With OFR2, we obtain for monoclinic germanium monophosphide (C2/m, No. 12) a calculated band gap of 0.69 eV. Experiment gives it a band gap of 0.9 eV.

With HSE06 hybrid DFT, we obtain for RhPb (P6/mmm) a volume per atom of 20.7 Å³ per atom. As measured, it has a volume of 20.61 Å³/atom (diffraction).

Calculations on BaEr2CuO5 (Pnma) with BLYP yield a formation enthalpy of -2.82 eV per atom.

Calculations on rock-salt vanadium(III) nitride (Fm-3m, No. 225) with PBE+D3 yield a site-resolved spin magnetic moment of V of 0.00 Bohr magnetons.

With revPBE, we obtain for inyoite (CaB3O3(OH)5·4H2O) (remark: it relaxed far from the starting structure) a unit-cell edge length a of 8.550 Å, a b of 12.715 Å, a c-axis length of 10.959 Å and an interaxial angle β of 112.81 degrees.

Calculations on K2Cd(CN)4 (Fd-3m) with r²SCANh yield a calculated minimum direct energy gap of 7.49 eV.

With r²SCAN+rVV10, we obtain for rutile manganous fluoride (remark: the highest of several in any direction; with HSE06's ε∞) a long-wavelength LO phonon frequency ωLO of 516 1/cm.

Calculations on Cu3Ba2O4Cl2 (I4/mmm, No. 139) with r²SCAN+U yield a formation enthalpy of -1.81 eV per atom.

With r²SCANh, we obtain for layered LiVO2 (R-3m) (remark: in its own antiferromagnetic order) a total magnetic moment per atom of 0.00 μB/atom.

With vdW-DF-cx, we obtain for sillenite-type bismuth silicon oxide a formation enthalpy of -1.45 eV per atom.

With G0W0 from r²SCAN, we obtain for Tl2TeBr6 (P4/mnc) (on the r2SCAN+rVV10 structure) a calculated band gap of 3.27 eV. Experiment gives it an optical gap of 2.06 eV (optical).

With RPBE, we obtain for BaSm2CuO5 (Pnma) (remark: 4f moments left out) a site-resolved spin magnetic moment of Cu of 0.54 Bohr magnetons.

Calculations on Ni3Sn-type CdMg3 with LAK yield a formation enthalpy of -0.04 eV per atom. Measurements on CdMg3 (P63/mmc) find a formation enthalpy of -22.6 kJ/mol for CdMg3 (298 K).

Calculations on YbKSiS4 (P21, No. 4) with revTPSS yield a calculated band gap of 0.00 eV. Experiment gives YbKSiS4 (monoclinic) a band gap of 2.34 eV (single crystal).

Calculations on tin hexathiohypodiphosphate (Pc, No. 7) with HSE06+D3 yield a volume per atom of 21.8 Å³ per atom. In the lab, it shows a volume of 22.86 Å³/atom (diffraction).

With r²SCAN, corrected for spin-orbit coupling, we obtain for Pb2RbCl5 (P21/c, No. 14) a formation enthalpy of -1.56 eV per atom.

With HSE06 hybrid DFT, we obtain for Pt3Er (Pm-3m, No. 221) a volume per atom of 16.7 Å³ per atom. As measured, it has a volume of 16.63 Å³/atom (diffraction).

With revPBE, we obtain for Bi4Pb7Se13 (C2/m, No. 12) a unit-cell edge length a of 14.493 Å, a b of 4.323 Å, a c-axis length of 24.547 Å and an interaxial angle β of 96.85 degrees. When Bi4Pb7Se13 (C2/m) is measured, a = 13.991, b = 4.262, c = 23.432 Å (300 K, on the paper's own axes).

With HSEsol, we obtain for magnesium chromite (Cmcm, No. 63) a bulk modulus B of 218 GPa. Measurements on it find a bulk modulus of 185.4 GPa (with its pressure derivative fixed at 4, by x-ray diffraction under pressure).

With PBE+D3, we obtain for trichromium dicarbide (Pnma, No. 62) a site-resolved spin magnetic moment of Cr of 0.00 Bohr magnetons and a site-resolved spin magnetic moment of C of 0.00 Bohr magnetons.

Calculations on BaSn5 (P6/mmm) with DFT-LDA yield a compressional wave velocity vp of 3.16 km/s, a shear sound velocity of 1.64 km/s and a Debye characteristic temperature of 178 K. Experimentally, BaSn5 (P6/mmm) has a Debye temperature of 182 K (roughly, from the low-temperature heat capacity, on a single crystal).

Calculations on colquiriite-type lithium strontium hexafluoroaluminate with rVV10 yield a formation enthalpy of -3.73 eV per atom.

Calculations on CsCl-type thallium monobromide with OFR2 yield a formation enthalpy of -0.87 eV per atom. When it is measured, the formation enthalpy is -41.5 kcal/mol (298 K).

Calculations on BiCuOSe (P4/nmm) with revPBE yield a rigidity modulus μ of the isotropic aggregate of 25.9 GPa, an effective isotropic Young modulus Y of 69.1 GPa, a ν_iso of 0.333, an elastic tensor component C11 of 127 GPa, an elastic tensor component C12 of 52.0 GPa and an elastic tensor component C13 of 47.7 GPa. Measurements on it find a Young's modulus of 76.5 GPa (298 K) and a Poisson's ratio of 0.25 (298 K).

Calculations on zinc-blende GaN (F-43m) with optB88-vdW yield a transverse optical phonon frequency at the Γ point of 523 1/cm. Experiment gives it a zone-centre TO phonon of 558 cm⁻¹ (zincblende, 300 K, Raman scattering).

Calculations on cuprous thiocyanate (Pbca, No. 61) with AM05 yield a unit-cell edge length a of 6.582 Å, a b of 10.916 Å and a c-axis length of 7.145 Å. When it is measured, a = 6.662, b = 10.994, c = 7.224 Å (diffraction, on the paper's own axes).

Calculations on bcc elemental sodium with r2SCAN meta-GGA yield a binding energy per atom relative to free atoms of 1.08 eV per atom. Experiment gives Na (Im-3m) a cohesive energy of 25.98 kcal/mol, or 1.127 eV per atom (atomisation enthalpy at 298 K).

With DFT (PBEsol), we obtain for 2H-stannic sulfide (remark: the highest of several in any direction) a long-wavelength LO phonon frequency ωLO of 351 1/cm.

Calculations on aluminium nitride with revPBE (remark: of the electrons alone, at long wavelengths) yield a refractive index n of 2.14 and a birefringence δ of 0.0521. As measured, it has a refractive index of 2.2 (wurtzite, 300 K).

Calculations on omeiite (OsAs2) (Pnnm, No. 58) with DFT (PBE) yield a formation enthalpy of -0.20 eV per atom.

With B3LYP, we obtain for LiAlO2 (P41212) a volume per atom of 10.6 Å³ per atom. Measurements on LiAlO2 (P41212) find a volume of 10.52 Å³/atom (diffraction).

Calculations on xenotime erbium(III) phosphate with B3LYP (remark: 4f levels left out) yield a calculated band gap of 8.23 eV.